| crystal | space group | case | method | remark | result | observed |
|---|---|---|---|---|---|---|
| monoclinic Ca2CdI6 | #12 | freestanding sheet, 1 monolayer | HSE06+D3 | - | cleavage energy 0.1 J/m2 | - |
| SrCu3O4 | Pm-3n | neutral O vacancy, 32-atom cell | DFT (PBEsol) | - | density of states within about 0.4 eV of the Fermi level 0.414 states/eV per atom | - |
| In3IrRh2 | - | thin film exposing the (010) face, film thickness ~13 Å, {110}-oriented with respect to the parent cubic axes, Tl in place of the outermost In | SG4 | - | work function 4.5 eV | - |
| hexagonal La2O3 | - | point defect Sc_La, substituted fraction x = 1/18 | DFT (PBEsol) | - | substitution energy 0.4 eV | - |
| orthorhombic AgAl2Pd6 | #69 | - | hybrid DFT (HSE06) | - | computed band gap 0.0 eV | - |
| Cd3InAlO6 | R3m | neutral H interstitial, 33-atom cell | r2SCAN-L | - | computed widest gap near the Fermi level 0.420 eV; computed gap between filled and empty levels 0.000 eV | - |
| hcp Ag | #194 | point defect Nb_Ag, 4.17% Nb-doped | DFT (PBEsol) | - | density of states within about 0.4 eV of the Fermi level 0.377 states/eV per atom | - |
| monoclinic Ca5O6Zn | #12 | - | DFT (PBEsol) | - | transverse speed of sound in a polycrystal 4.157 km/s; elastic Debye temperature 587.5 K | - |
| hexagonal HfMo2N3 | #182 | - | r2SCAN+SOC | - | computed band gap 0.0 eV | - |
| tetragonal B2NP | #115 | neutral point defect B_P, supercell of 64 atoms | DFT (PBEsol) | doubtful | computed widest gap near the Fermi level 0.252 eV | - |
| triclinic BiMnO5V | #2 | point defect W_V, substituted fraction x = 1/4 | DFT (PBEsol) | - | net spin moment of the cell 1 μB; largest spin moment on one atom 4.054 μB | - |
| delafossite CuO2Y | #166 | point defect Cd_Y, substituted fraction x = 1/7 | OFR2 | - | net spin moment of the cell 1 μB; largest spin moment on one atom 0.118 μB | - |
| triclinic CuC4NH3I | #2 | freestanding sheet, 1 monolayer | MACE-MPA-0+D3(BJ) (machine-learned potential) | - | formation energy -0.1 eV/atom | - |
| HfPd2Cu | - | (100) film, about 8 Å thick ({110} on the underlying tetragonal axes), with Li for the outermost Cu | hybrid DFT (HSE06) | - | density of states within about 0.2 eV of the Fermi level 0.635 states/eV per atom | - |
| trigonal Ge2Ta | #153 | point defect W_Ta, substituted fraction x = 1/9 | DFT (PBEsol) | - | substitution energy 1.1 eV | - |
| trigonal AgAl4Cu | #156 | neutral point defect Ag_Al (site 4 of 4), 24-site supercell, all Δμ = 0 relative to the elemental phases | PET-OMAD-S (machine-learned potential) | - | formation energy 0.1 eV | - |
| KCO2H | Cmcm | - | r2SCAN+D3(BJ) | - | formation energy -1.4 eV/atom | formation enthalpy -679.7 kJ/mol (298.15 K, critically evaluated thermochemical data) |
| triclinic MgPbSe2 | #2 | neutral point defect Vac_Se (next to 2 Mg and 4 Pb), supercell of 32 atoms | hybrid DFT (HSE06) | - | computed widest gap near the Fermi level 0.922 eV; computed gap between filled and empty levels 0.922 eV | - |
| hexagonal Al3CuNb2 (10-10) surface | #194 | 13.3 Å thick film | DFT (PBEsol) | - | density of states within about 0.2 eV of the Fermi level 0.520 states/eV per atom | - |
| NbMoCr4 | F-43m | - | GAM | - | density of states within about 0.4 eV of the Fermi level 1.352 states/eV per atom | - |
| tetragonal Pb2SSe (101) surface | #141 | 10.7 Å thick film | r2SCAN+rVV10 | - | surface energy 0.4 J/m2 | - |
| cubic Be3Te4Zn | #215 | - | DFT (r2SCAN) | - | shear modulus (Hill average) 37.05 GPa; Young's modulus (Hill average) 91.57 GPa; elastic constant C11 93.31 GPa; elastic constant C12 39.98 GPa; elastic constant C44 46.18 GPa; Poisson's ratio (Hill average) 0.236 | - |
| Ti2Ni2Al | P4/mbm | - | DFT (r2SCAN) | - | lattice constant a 6.744 Å; lattice constant c 3.031 Å | - |
| tetragonal AuSrZn3 | #107 | neutral point defect Vac_Sr, 25-site supercell, all Δμ = 0 relative to the elemental phases | DFT (r2SCAN) | - | formation energy 3.2 eV | - |